Calculated properties

[PBE+D3(BJ)] AlB3N4 (space group Imm2, orthorhombic), at 2 GPa: calculated direct band gap = 2.657 eV
[GGA-PBEsol] FeCoPdNi (space group Pmmm, orthorhombic): ρ_calc = 9.851 g/cm³, mean nearest-neighbour distance = 2.528 Å, cell length a = 3.566 Å, b lattice parameter = 3.585 Å, lattice constant c = 3.690 Å, average Pd-site bond length (12 nearest neighbors) = 2.556 Å
[PET-MAD-S 1.6+D3(BJ) (machine-learned potential)] BiF5 (space group P63/mmc): mean atomic volume = 17.3 Å^3/atom [measured: BiF5 (I4/m): volume 15.26 Å³/atom (diffraction)]
[GGA-PBE] LaH2F (space group P4/mmm): mean atomic volume = 24.9 Å^3/atom
[GGA-PBEsol] Fe3PtNi8 (space group Pmmm, orthorhombic), +1.5% biaxial strain in the (100) plane: calculated band gap = 0.00 eV
[MACE-MPA-0 (machine-learned potential)] K2ReCl3Br3 (space group R3m): mean atomic volume = 31.6 Å^3/atom
[PET-MAD-S 1.6 (machine-learned potential)] CsCl-type BeNi (remark: without LO-TO splitting): maximum zone-center phonon frequency (no LO-TO splitting) = 496 cm⁻¹
[SevenNet-l3i5 (machine-learned potential)] Sr2SnTiO6 (space group P4/mmm, tetragonal): mean atomic volume = 13.1 Å^3/atom
[SevenNet-l3i5 (machine-learned potential)] LiBiO3 (space group R-3c, rhombohedral) (remark: without LO-TO splitting): maximum zone-center phonon frequency (no LO-TO splitting) = 603 cm⁻¹
[GGA-PBE] TiSnS4 (space group I-4m2): cell length a = 4.928 Å, lattice constant c = 12.10 Å, ρ_calc = 3.332 g/cm³, mean nearest-neighbour distance = 2.447 Å, minimum first-shell distance around S = 2.375 Å, first-shell S bond distance (max.) = 2.548 Å
[r²SCAN] AsB3O6 (space group C2), +3% uniaxial strain along [001]: mean atomic volume = 11.0 Å^3/atom
[HSE] Rb2AgTiF6 (space group Fm-3m, cubic): net spin moment = 0.10 μ_B/atom
[LDA+SOC] L12 PdCu3 (space group Pm-3m, cubic): heat of formation = -0.09 eV atom⁻¹
[GGA-PBE] HfTiVN3 (space group P3m1, trigonal) (remark: doubtful: it includes the strain energy of another functional's geometry): heat of formation = -1.66 eV atom⁻¹
[PBE+U] siderite (FeCO3) (space group R-3c, rhombohedral) (remark: not the ground state): net spin moment = 0.00 μ_B/atom
[GGA-PBE] Nb5Si3 (space group P63/mcm, hexagonal), at 2 GPa: calculated band gap = 0.00 eV [measured: Nb5Si3 (I4/mcm) at ambient pressure: band gap 0 eV (metallic, no gap)]
[GGA-PBE] TiPtSi (space group Pnma): heat of formation = -1.01 eV atom⁻¹
[SCAN] Mg2RuO4 (space group Cmce, orthorhombic) (remark: doubtful: the run may have ended in a false, metastable or unconverged electronic or spin state): DOS within ~0.4 eV of E_F = 0.730 states/eV per atom, spin polarization P close to the Fermi level = -1.72 %, maximum site-projected spin moment = 0.078 μ_B
[PBE0@PBE] TaSbO5 (space group Cmcm, orthorhombic): calculated direct band gap = 4.773 eV
[PET-OMat-S (machine-learned potential)] Sr2In3As3 (space group P4mm): heat of formation = -0.46 eV atom⁻¹
[r2SCAN+rVV10] VOCl (space group Pmmn, orthorhombic), +2.25% biaxial strain in the (001) plane: maximum site-projected spin moment = 1.542 μ_B, ΔE vs. the undeformed cell = 9.931 meV per atom, average in-plane normal stress (+ tensile, − compressive) = 4.283 GPa [measured: unstrained VOCl (orthorhombic, Pmmn): ordered moment 1.48 μB (for V, 4 K)]
[LDA] TaNb3N4 (space group Imm2, orthorhombic) (remark: doubtful: it includes the strain energy of another functional's geometry): heat of formation = -1.56 eV atom⁻¹
[GGA-PBEsol] Na2VOsO6 (space group R-3, rhombohedral): mean atomic volume = 10.6 Å^3/atom
[r²SCAN] TiMo7 (space group C2/m, monoclinic), -3% uniaxial strain along [001], other dimensions held: mean nearest-neighbour distance = 2.634 Å, minimum first-shell distance around Mo = 2.626 Å, first-shell Mo bond distance (max.) = 2.741 Å
[RPBE] LuAu2In (space group Fm-3m): heat of formation = -0.65 eV atom⁻¹
[GGA-PBE] TaRhCo2 (space group P4/mmm, tetragonal): DOS within ~0.2 eV of E_F = 0.906 states/eV per atom, mean magnitude of the group velocity on the Fermi surface = 2.930 10⁵ m/s
[GGA-PBE] Na3Fe3PtO8 (space group R-3m, rhombohedral) (remark: not the ground state; doubtful: the cells may be in different spin or electronic states, so their differences needn't come from the stated change): DOS within ~0.4 eV of E_F = 0.421 states/eV per atom, spin polarization P close to the Fermi level = -9.46 %, maximum site-projected spin moment = 3.846 μ_B
[GGA-PBEsol] CdInTeSe (space group P4/mmm, tetragonal), +1.5% uniaxial strain along [110]: DOS within ~0.2 eV of E_F = 0.221 states/eV per atom, mean magnitude of the group velocity on the Fermi surface = 11.61 10⁵ m/s, ΔE vs. the undeformed cell = 1.517 meV per atom, uniaxial stress σ (positive in tension) = 1.331 GPa
[GGA-PBE] K2RuCl3Br3 (space group R3m, rhombohedral): DOS within ~0.2 eV of E_F = 0.647 states/eV per atom, spin polarization P close to the Fermi level = -99.99 %, maximum site-projected spin moment = 1.423 μ_B
[GGA-PBEsol] PdNi2 (space group P-3m1, trigonal), -1% uniaxial strain along [0001] (remark: doubtful): spin polarization P close to the Fermi level = -76.44 %
[LDA] TiSnTe4 (space group P2/m, monoclinic), at 4 GPa: DOS within ~0.2 eV of E_F = 0.561 states/eV per atom
[rev-vdW-DF2] HfSn3O8 (space group Cmmm), at 3 GPa: calculated band gap = 1.11 eV